Computed values

Compound	Symmetry	System	experiment	Method	Remark	Computed VBM–CBM gap [eV]
InGa3Al2N6	P-4m2	-	-	HSE06	-	2.69
CsInS2	R-3m	using the TlInS2 cell parameters	-	PBEsol	-	2.15
wurtzite BP	P63mc	-	BP (F-43m): band gap = 2.0 eV (300 K)	DD-RSH-CAM	-	1.76
GaAl5P6	P3m1	-	-	M06-2X	-	4.30
B20 RuGe	P213	-3% uniaxial strain along [001]	unstrained RuGe (B20 cubic, P213): band gap = 0.15 eV (ceramic, electrical resistivity)	LDA	-	0.00
KNaBa2Br6	R3	+1.5% biaxial (0001) strain at constant perpendicular cell length	-	evGW@r2SCAN	-	7.56
Cu2HgSnTe4	I-42m	+2.25% biaxial (001) strain at constant perpendicular cell length	-	r2SCAN+D3(BJ)-ATM	-	0.00
BaSeI	C2/m	-	-	BEEF-vdW	-	0.73
rutile hafnium oxide	-	-	HfO2 (monoclinic, P21/c): band gap = 5.7 eV	HSE06	-	5.63
Ca3Sr3As4P2	P-62m	using the Ba3Sr3As4P2 cell parameters	-	HISS	-	0.61
AlN	F-43m	+3% biaxial strain in the (001) plane	unstrained AlN (zinc blende, F-43m): band gap = 5.34 eV (indirect)	TASK	-	4.27
Ag4Zn2Si2Se5S3	P1	-	-	HSE06	-	2.34
AuSbO2	P21/m	-	-	M06-2X	-	5.06
Fe4Ga4SiGe	C2/m	-	-	HSE06	not the ground state	0.00
LaZr2Ni	P4/mmm	-	-	HSE06	-	0.00
Cd2MgBeS2Se2	Pm	-	-	HSE06	-	2.81
Rb4TeSeS4	Cm	on the lattice of Cs4TeSeS4	-	HSE06	-	2.08
Al7P2As3Sb2	R3m	-3% biaxial strain parallel to (10-10)	-	r2SCAN+D3(BJ)	-	0.19
ZrV2C2	Immm	on the lattice of TiV2C2	-	PBEsol	-	0.00
Hg3ZnS3Te	R3m	-	-	r2SCAN+rVV10	-	0.21
zinc telluride	P63mc	pressurized to 1 GPa	ZnTe (F-43m) at ambient pressure: band gap = 2.3 eV (bulk)	GLLB-SC	-	2.00
Ba2GeS4	Ama2	-	-	PBEsol+D3	-	2.62
wurtzite cadmium sulfide	-	-	band gap = 2.42 eV (wurtzite, at Γ)	WC	-	1.06
Ba2SrCu3O6	C2/m	+0.8% biaxial strain parallel to (100)	-	HSE06	-	0.00